DFT results

| Formula | Space group | System | measured | Theory | Remark | Result |
|---|---|---|---|---|---|---|
| As2Se3 | - | sheet, +2.4% uniaxial strain along a shortest lattice vector, other dimensions held | - | GLLB-SC | - | calculated band gap Eg 1.18 eV |
| Ru₉Pt | No. 187 | -1.5% biaxial strain in the (10-10) plane | - | r2SCAN | doubtful | strain energy per atom 13.00 meV atom⁻¹ |
| Hf2AgCd | P4mm | +3% biaxial strain in the (001) plane, other dimensions held | - | PBE | - | average nearest-neighbor distance ⟨dNN⟩ 3.037 Å; smallest first-neighbour distance of silver 3.005 Å; first-shell Ag bond distance (max.) 3.295 Å |
| BiFeO₂S | No. 25 | - | - | rev-vdW-DF2 | - | net magnetization 0.68 μ_B/atom |
| bcc Mg | - | - | Mg (P63/mmc): band gap 0 eV (a metal, no gap) | r²SCAN+D3(BJ) | - | calculated band gap Eg 0.00 eV |
| Si₅C₃Ge₂ | No. 119 | +3.6% uniaxial strain along [001] | - | PBE | - | volume per atom 14.3 Å³ per atom |
| ordered Ge₀.₅Si₀.₅O₂ | No. 173 | - | - | SCAN | - | directionally averaged hole effective mass (harmonic mean) 2.117 m0 |
| Sr₂BiNbO₆ | No. 38 | - | - | HSE06@PBE | - | calculated band gap Eg 4.44 eV |
| Ag₂SiF₆ | No. 225 | - | - | PBEsol+D3 | - | shear modulus (VRH average) 18.04 GPa; E_VRH 48.98 GPa; elastic stiffness c11 74.45 GPa; elastic stiffness c12 48.90 GPa; elastic stiffness c44 22.72 GPa |
| HfNbV₂O₈ | No. 10 | +1.5% biaxial strain in the (001) plane | - | LDA | - | first-shell Hf bond distance (max.) 2.076 Å; lattice strain perpendicular to the (001) planes -2.074 % |
| WSSe | No. 187 | - | WSSe (Janus 2H-type monolayer, P3m1): highest zone-centre phonon 423 cm⁻¹ (monolayer, 10 K, Raman) | PBE+D3(BJ) | without LO-TO splitting | highest optical phonon frequency at Γ 428 cm^-1 |
| ZnSiN2 | R3m | - | - | PBE+D4 | - | ΔEf -0.63 eV per atom |
| Sr2MnSnO6 | P4/mmm | - | - | PBEsol | not the ground state | density ρ 6.054 g cm⁻³; average nearest-neighbor distance ⟨dNN⟩ 2.078 Å; cell parameter a 3.942 Å; c-axis length 7.851 Å; mean bond length between the Mn site and its 6 nearest neighbours 1.930 Å |
| HfO₂ | No. 29 | +1% biaxial strain in the (001) plane | - | PBEsol | - | first-shell Hf bond distance (max.) 2.242 Å; lattice strain perpendicular to the (001) planes -0.627 % |
| Mg₂SnSe₆O | - | freestanding sheet | - | PBE | doubtful | electron affinity (EA) 4.50 eV |
| ZnSnCl₆ | - | freestanding sheet | - | CHGNet 0.3.0 (machine-learned potential) | without LO-TO splitting | highest optical phonon frequency at Γ 272 cm^-1 |
| SrCd₄La | No. 216 | - | - | PET-MAD-S 1.6 (machine-learned potential) | without LO-TO splitting | highest optical phonon frequency at Γ 155 cm^-1 |
| LiAlSn2P4 | I-4 | at 3 GPa | - | HSE06@PBE | - | calculated band gap Eg 2.00 eV |
| WSnTe4 | Pmn21 | - | - | LDA | - | calculated band gap Eg 0.00 eV |
| Sb₅Sn | No. 155 | - | - | LDA | - | volume per atom 27.0 Å³ per atom |
| Si₇C | No. 156 | -0.8% uniaxial strain along [11-20] | - | PW91 | doubtful: it includes the strain energy of another functional's geometry | strain energy per atom 0.645 meV atom⁻¹ |
| VAu₄ | No. 87 | -2.4% biaxial strain in the (110) plane | unstrained VAu4 (Ni4Mo type, I4/m): saturation moment per atom 0.184 μB | PBE | - | net magnetization 0.39 μ_B/atom |
| B₂NAs | No. 156 | on the lattice of B2NP | - | LDA | - | DOS within ~0.4 eV of EF 0.224 states/eV per atom |
| Sc₃Al₂InN₆ | No. 12 | on the lattice of Sc3Al2GaN6 | - | PBEsol | doubtful | ε∞ (isotropic average) 9.331 |